CuSe2O5 (space group C2/c) / HSE06+D3(BJ) (remark: not the ground state) / maximum local spin moment: 0.754 Bohr magnetons; vs experiment: ordered moment = 0.52 μB (monoclinic, single crystal, for Cu, 6 K, single-crystal neutron diffraction)
Ac$_{3}$LuO$_{6}$ (space group Cm) / PBEsol (remark: doubtful) / hole eff. mass (directional harmonic avg.): 2.091 m0
MgNiCuZn (space group F$\bar{4}$3m), at 2.5 GPa / PET-OMat-S (machine-learned potential) / atomic volume: 13.1 Å³ per atom
CaHgCl$_{2}$ (space group R$\bar{3}$m) / PBEsol / atomic volume: 32.0 Å³ per atom
ordered CdSe$_{0.25}$Te$_{0.75}$ (space group Amm2) / r2SCAN / lowest optical phonon frequency at Γ (imaginary shown as negative): 28.63 1/cm / mean κ$_{lat}$ (T = 300 K): 4.474 W/(m K) / average lattice thermal conductivity of the isotopically pure crystal at 300 K: 4.532 W/(m K)
Ru$_{2}$PtAl$_{3}$ (space group Cmmm) / HSE03 (remark: without LO-TO splitting) / highest Γ-point phonon frequency: 354 1/cm
ScAl3B8 (space group P6/mmm) / PBEsol / bulk modulus: 197 GPa
Sr$_{2}$NF (strontium nitride fluoride) (space group Fd$\bar{3}$m) / SOGGA11 (remark: doubtful) / hole eff. mass (directional harmonic avg.): 5.232 m0
ordered CdSnP$_{1.5}$Sb$_{0.5}$ (space group C2), +1.5% biaxial strain in the (010) plane / r2SCAN / elastic strain energy: 2.941 meV per atom / mean in-plane normal stress in the tension-positive convention: 1.117 GPa
InGa$_{3}$Al$_{2}$P$_{6}$ (space group Cm) / r2SCAN (remark: doubtful) / m$_{e}$*: 0.38 m0
CaMgBiH (space group P4/nmm) / PBEsol / elastic stiffness coefficient c$_{44}$: 28.06 GPa / Hill-averaged Poisson ratio: 0.228 / isotropic aggregate V$_{P}$: 3.737 km s⁻¹ / speed of sound (shear waves, polycrystal): 2.219 km s⁻¹ / Debye temperature derived from elastic moduli: 264.0 K
3R-MoS2 (space group R3m), +3% uniaxial strain along [11-20], other dimensions held / rev-vdW-DF2 / mean NN distance: 2.408 Å / minimum first-shell distance around Mo: 2.407 Å / d$_{max}$ from Mo to its first coordination shell: 2.429 Å
1T-titanium diselenide (space group P$\bar{3}$m1) / HSE03 / DOS within ~0.4 eV of E$_{F}$: 0.197 states/eV per atom
ordered IrAl$_{0.5}$Ga$_{0.5}$ (space group Fm$\bar{3}$m) / LDA / DOS within ~0.2 eV of E$_{F}$: 0.416 states/eV per atom / average electron speed at the Fermi level: 3.682 10⁵ m/s
ordered Mg$_{0.6}$Zn$_{0.4}$O (space group I4/mmm), at 6 GPa / rigid-ion Morse (force field) / atomic volume: 9.0 Å³ per atom
NiCuIn4 (space group P4/mmm), on the lattice of NiAuIn4 / HSE06 / DOS within ~0.2 eV of E$_{F}$: 0.328 states/eV per atom
ordered MnIn$_{0.5}$Ga$_{0.5}$ (space group P4/mmm) / LDA / magnetic moment per atom: 1.35 μ_B/atom
NaGaIn$_{2}$Cl$_{6}$ (space group R$\bar{3}$) / GW (G0W0 from HSE06) / computed E$_{g}$^dir: 5.703 eV
Gd$_{3}$AlO (space group P$\bar{4}$m2) / HSE06 / atomic volume: 22.0 Å³ per atom
La$_{2}$Pt$_{2}$Zn (space group Immm) / SevenNet-0 (machine-learned potential) (remark: doubtful: it relaxed to a cell whose proportions differ from the given one's by over 8%) / lowest optical phonon frequency at Γ (imaginary shown as negative): 47.31 1/cm
KGaSSe (space group C2/m) / rVV10 / atomic volume: 26.5 Å³ per atom
MnRuPdAl (space group F-43m) / mBEEF (remark: not the ground state) / E$_{form}$: -0.65 eV atom⁻¹
magnesium europium arsenide (Mg2EuAs2) (space group P-3m1), under biaxial strain of -1.5% in the (0001) plane / HSE06 (remark: doubtful) / computed bandgap energy: 1.08 eV
W$_{2}$IrPt (space group Cmmm) / BLYP / atomic volume: 16.0 Å³ per atom
FrFeF$_{6}$ (space group R$\bar{3}$m) / LDA / magnetic moment per atom: 0.38 μ_B/atom
Ta3TeS (space group Cmcm) / r2SCAN / computed bandgap energy: 0.00 eV
MoAs$_{2}$ (molybdenum diarsenide) (space group P6$_{3}$/mmc) / r2SCAN / lowest optical phonon frequency at Γ (imaginary shown as negative): 61.92 1/cm
ordered Mg$_{0.25}$Cd$_{0.75}$Se$_{0.25}$Te$_{0.75}$ (space group Pmm2), -2% uniaxial strain along [010] / r2SCAN / lattice parameter a: 4.459 Å / unit cell dimension b: 4.557 Å / c lattice constant: 12.91 Å / calculated density: 5.212 g/cc / mean NN distance: 2.745 Å / minimum first-shell distance around Cd: 2.701 Å
AgY$_{2}$ScC (space group P4/mmm) / LDA (remark: doubtful: it includes the strain energy of another functional's geometry) / E$_{form}$: -0.30 eV atom⁻¹
LuAgSn (space group P63mc), on the lattice of ScAgSn / WC / computed bandgap energy: 0.00 eV
Ga2AlPAs2 (space group I-4m2), at 0.5 GPa / GFN1-xTB (tight binding) / atomic volume: 22.5 Å³ per atom
ScInS$_{2}$ (space group R$\bar{3}$m) / MACE-MPA-0+D3(BJ) (machine-learned potential) (remark: without LO-TO splitting) / highest Γ-point phonon frequency: 345 1/cm